TiNb2V2N5 (P3m1) was studied in PBEsol, where its DOS within ~0.2 eV of EF equals 0.331 states/eV per atom, its polycrystalline shear modulus in the Voigt-Reuss-Hill approximation equals 218.7 GPa, its polycrystalline Young's modulus (Hill) equals 536.4 GPa, its elastic stiffness constant C11 equals 582.7 GPa, its elastic stiffness constant C12 equals 202.8 GPa and its elastic stiffness constant C13 equals 137.5 GPa.

rhombohedral mercuric oxide (R3m) (constrained to the CdO lattice) was studied in PET-OMAD-S (machine-learned potential), where its lowest optical-branch frequency at the BZ center (negative for an imaginary mode) equals -28.20 cm-1.

cubic tetracobalt nitride (Pm-3m) (-3% (111) biaxial strain) was studied in r2SCAN, where its DOS within ~0.2 eV of EF equals 0.765 states/eV per atom, its spin polarization P close to the Fermi level equals -73.45 %, its largest single-site spin moment (m_max) equals 2.101 Bohr magnetons, its total energy per atom referenced to zero strain equals 16.35 meV/atom and its average in-plane stress (σxx + σyy)/2 (tensile > 0) equals -10.72 GPa. Measurements on Co4N (Pm-3m) find an ordered moment of 1.48 μB (film, for Co, 300 K, XMCD).

monoclinic SbScSe2Te (Cm) was studied in SevenNet-l3i5+D3(BJ) (machine-learned potential), where its cell volume per atom equals 26.8 A^3/atom.

monoclinic TaSeS (P2/m) (constrained to the PtSeS lattice) was studied in LDA, where its DOS within ~0.4 eV of EF equals 0.624 states/eV per atom.

cubic Cu4PtNb (F-43m) was studied in PBEsol, where its DOS within ~0.2 eV of EF equals 0.603 states/eV per atom, its polycrystalline shear modulus in the Voigt-Reuss-Hill approximation equals 95.40 GPa, its polycrystalline Young's modulus (Hill) equals 249.1 GPa, its elastic stiffness constant C11 equals 337.0 GPa, its elastic stiffness constant C12 equals 151.3 GPa and its elastic stiffness constant C44 equals 97.12 GPa.

Within PBEsol, rhombohedral Sn4Ni2Pd (R-3m) (under 16 GPa pressure) is found to have a cell volume per atom of 16.9 A^3/atom.

Within DD-r²SCANH, MgF2 (Pa-3) (at 8 GPa) is found to have a theoretical minimum vertical band gap of 13.79 eV. In experiments on MgF2 (P42/mnm) at ambient pressure, the band gap is 12.4 eV (reflectance).

Within AM05, orthorhombic CrNb5 (Cmmm) (under 20 GPa pressure) is found to have a theoretical Eg of 0.00 eV.

Within r²SCAN+D3(BJ), tetragonal MoSbBi (I4/mmm) (+0.5% (001) biaxial strain) is found to have a DOS within ~0.2 eV of EF of 0.513 states/eV per atom, a total energy per atom referenced to zero strain of 0.335 meV/atom and an average in-plane stress (σxx + σyy)/2 (tensile > 0) of 0.530 GPa.

Within MACE-MPA-0 (machine-learned potential), rhombohedral ZnYAsO (R-3m) is found to have a cell volume per atom of 17.9 A^3/atom.

cubic In5Mg3Pd4 (P-43m) was studied in PET-OMat-S (machine-learned potential), where its incompressibility equals 66 GPa.

tetragonal GaW2P (P4mm) (constrained to the W2SiP lattice) was studied in PBEsol+SOC, where its DOS within ~0.2 eV of EF equals 0.276 states/eV per atom and its average Fermi velocity equals 3.533 10⁵ m/s.

Within r2SCAN, hexagonal InCu4Ni (P6/mmm) is found to have a DOS within ~0.4 eV of EF of 0.422 states/eV per atom and a highest phonon frequency at q = 0 for the cell used in the calculation of 248.3 cm-1.

Within LDA, orthorhombic gallium (Cmcm) is found to have a DOS within ~0.2 eV of EF of 0.355 states/eV per atom and an average Fermi velocity of 13.94 10⁵ m/s.

tetragonal Y2MgSiN4 (I-42m) was studied in r2SCAN, where its lowest optical-branch frequency at the BZ center (negative for an imaginary mode) equals 170.1 cm-1, its average electronic part of the relative permittivity equals 5.572, its directionally averaged long-wavelength refractive index equals 2.361 and its signed birefringence (nε − nω) equals 0.069.

Within rVV10, trigonal ordered GeS0.5Se0.5Te (P3m1) is found to have a formation energy per atom of -0.04 eV atom⁻¹.

CdAs2 (P-3m1) was studied in LDA, where its DOS within ~0.2 eV of EF equals 0.346 states/eV per atom and its average Fermi velocity equals 8.552 10⁵ m/s.

Within HSE06+D3(BJ), Bi3SbS4Br4 (P1) (-1.2% biaxial strain in the (100) plane) is found to have a cell volume per atom of 25.9 A^3/atom.

Within PBEsol, rhombohedral Pb3SrS4 (R-3m) (remark: without LO-TO splitting) is found to have a highest optical phonon frequency at Γ of 245 cm-1.

Within MS0, trigonal ordered HfSe1.5S0.5 (P-3m1) (remark: doubtful: it includes the strain energy of another functional's geometry) is found to have a formation energy per atom of -1.44 eV atom⁻¹.

orthorhombic Si2Ge3C (Imm2) was studied in PBEsol+SOC, where its DOS within ~0.2 eV of EF equals 0.044 states/eV per atom.

Within HSE06+D3(BJ), trigonal ThK2Br6 (P-31m) (remark: doubtful) is found to have an orientationally averaged effective hole mass (harmonic average) of 1.210 m0.

Within SevenNet-l3i5 (machine-learned potential), Ta4GeSi7 (Pmm2) is found to have a lowest optical-branch frequency at the BZ center (negative for an imaginary mode) of 103.1 cm-1.